- HfPtSe4 (C2/m), -1.5% biaxial strain in the (100) plane: r²SCAN+D3(BJ) a 13.55 angstrom, unit-cell parameter b 3.664 angstrom, unit cell dimension c 6.108 angstrom, ρ_calc 8.214 g/cc, mean distance to the closest neighbouring atom 2.558 angstrom, shortest Se–neighbor distance in the first coordination shell 2.533 angstrom
- VSe2, ultrathin sheet: r2SCAN meta-GGA work function Φ 5.34 eV
- GeTiO4 (Cmmm): HSE06 hybrid DFT calculated minimum direct band gap 2.825 eV
- B2 VRu: DFT-LDA volume per atom 12.8 Å3/atom; vs expt.: volume 13.37 Å³/atom (diffraction)
- B2 YRh (Pm-3m): PET-MAD-S 1.6 (machine-learned potential) volume per atom 19.9 Å3/atom; vs expt.: volume 19.77 Å³/atom (diffraction)
- Y2HfGeO7 (Cm): AM05 (remark: doubtful: it includes the strain energy of another functional's geometry) ΔHf -3.07 eV atom⁻¹
- Al2Ga2P3As (Pm): DFT (PBE) volume per atom 21.5 Å3/atom
- Al2PBi (R-3m), +1.2% biaxial strain in the (0001) plane: PET-MAD-S 1.6 (machine-learned potential) volume per atom 20.9 Å3/atom
- Li2NbTaO6 (R3): DFT (PBE) calculated minimum direct band gap 4.124 eV
- Th3Ge2 (P4/mbm), -1.5% biaxial strain in the (001) plane: r2SCAN meta-GGA (remark: without LO-TO splitting) top zone-centre optical mode 188 cm⁻¹
- Y3Sc4N7 (R-3m), R-3m order with 14% unlike pairs: TPSS (remark: doubtful: it includes the strain energy of another functional's geometry) total-energy difference E − E(ordered R3m) 1.476 meV atom⁻¹
- In3GaTeSe3 (P3m1), +1% uniaxial strain along [11-20]: PBE0 calculated Eg 1.57 eV